Computed values

Crystal	Space group	System	Theory	Remark	Result	lab value
Pt3Ni5	P4/mmm	-	EAM (force field)	-	average volume per atom 12.0 Å³/atom	-
VPSe	Immm	+0.75% biaxial strain in the (001) plane	r²SCAN	-	cell parameter a 3.398 Å; lattice parameter b 4.756 Å; unit-cell parameter c 11.64 Å; ρ 5.683 g/cm³; nearest-neighbor distance averaged over all atoms 2.476 Å; min. V–1NN distance 2.513 Å	-
NpBr4	I41/amd	+2.25% biaxial strain in the (100) plane, other dimensions held	HSE	-	largest on-site spin moment 3.193 Bohr magnetons	-
hcp Al	-	-1.6% uniaxial strain along [0001]	r²SCAN+D3(BJ)	doubtful: the k-mesh, or the interpolation on it, may be too coarse	average volume per atom 15.5 Å³/atom	unstrained Al (Fm-3m): volume = 16.60 Å³/atom (diffraction)
Os2Sb2TeS	P-1	-	r²SCAN	-	cell parameter a 6.384 Å; lattice parameter b 6.477 Å; unit-cell parameter c 6.519 Å; ρ 10.49 g/cm³; nearest-neighbor distance averaged over all atoms 2.514 Å; min. Os–1NN distance 2.382 Å	-
Sc2VAsO8	I-4	+2% uniaxial strain along [001]	TASK	doubtful: the differences between the cells may be largely numerical noise or rounding	me* 3.58 m₀	-
fergusonite LaNbO4	C2/c	-	HISS	-	calculated minimum vertical band gap 6.285 eV; harmonic mean of the directional hole effective masses 1.648 m₀	optical gap = 4.35 eV (from a fit that allows for excitons, at an unstated temperature, by diffuse reflectance, on a powder)
ordered Al0.5Ga0.5Te	P4/nmm	-1.5% biaxial strain in the (001) plane	r²SCAN	-	average volume per atom 24.5 Å³/atom	-